DFT results

Q: What does DFT-PBEsol give for Ta₂O₅ [No. 12] (uniaxial [010] strain of -0.8%)?
A: The V/N is 18 Å3/atom.
Experimentally, unstrained Ta2O5 (Pmmm) has a volume of 12.73 Å³/atom (diffraction).

Q: What does DFT-PBEsol give for ZnFe₂S₄ [No. 227]?
A: The V/N is 15 Å3/atom.

Task: estimate the SevenNet-0 (machine-learned potential) result for Mg2SnSiO6 [R3] (+1.5% biaxial strain in the (0001) plane).
Answer: V/N 11 Å3/atom

Q: What does DFT-PBEsol give for AgAsO2 [C2] (+1% uniaxial strain along [001])?
A: The V/N is 16 Å3/atom.

Task: estimate the PET-MAD-S 1.6 (machine-learned potential) result for Ge₃Si [No. 166] (biaxial ε∥ = +1%, (0001) plane).
Answer: V/N 22 Å3/atom

Q: What does DFT-PBE give for Ho₆Mn₈Fe₁₅ [No. 225]?
A: The V/N is 15 Å3/atom.

Task: estimate the PBE+D3(BJ) result for ZrSnSe₄ [No. 10].
Answer: V/N 25 Å3/atom

Task: estimate the rSCAN result for rock salt GaAs [No. 225].
Answer: V/N 19 Å3/atom
When GaAs (F-43m) is measured, the volume is 22.59 Å³/atom (diffraction).